Computed values

1. ZnAl2Se2S2 in Imma: AFQMC on the volume (with the RPA's size correction) V0 (AFQMC) 19.36 Å³ per atom, volume correction ΔV/V from AFQMC -0.8 %, AFQMC bulk modulus 87 GPa
2. Ir2Ge3 (11-20) in R-3c: r²SCAN vacuum work function 4.7 eV
3. C6H3N2SBr in P-1: HSE calculated minimum direct energy gap 3.31 eV
4. Rb2NaAsF6 in Fm-3m: r²SCAN formation energy from the elements -2.7 eV/atom
5. SrRh6As4 in P-6m2: r²SCAN volume 16 Å³ per atom [observed: volume 15.66 Å³/atom (diffraction)]
6. La12Co5In in Immm: r²SCAN modulus of elasticity in shear 14 GPa, Young's modulus 38.5 GPa
7. perovskite CdVO3 in Pnma: r²SCAN (remark: the magnetic order is undecided) highest magnetic moment on any atom 0.83 Bohr magnetons, saturation magnetisation μ_0M_s 0.22 T, absolute value of the spin polarization at EF 100 %, min(E_non-FM) − EFM 2 meV per magnetic atom
8. MgRuO4 in P2/c: r²SCAN calculated minimum direct energy gap 0.24 eV
9. Na3ScBr6 in P-31c: r²SCAN magnetic moment per atom 0.0 μB/atom
10. Zr3Co8Cu in R3m, non-spin-polarized: r²SCAN volume 13 Å³ per atom
11. Rb2Te5 in C2/m: r²SCAN+rVV10 volume 39 Å³ per atom
12. SrZr(PO4)2 in P-1: r²SCAN volume 13 Å³ per atom